With DFT (PBEsol), we obtain for HfZrO4 (Pban) (remark: doubtful) a static dielectric constant of 58.9. In experiments on Hf0.5Zr0.5O2 (ferroelectric orthorhombic, Pca21), the static permittivity is 40 (film, 10 nm, C-V measurement).
Calculations on ZrSiC<sub>2</sub> (P6<sub>3</sub>mc) with DFT (PBEsol) (remark: doubtful) yield a static dielectric constant of 26.3.
With DFT (PBEsol), we obtain for Si<sub>3</sub>GeC<sub>4</sub> (P-43m) a static dielectric constant of 10.6.
With DFT (PBEsol), we obtain for zircon-type ScPO<sub>4</sub> a static dielectric constant of 11.4.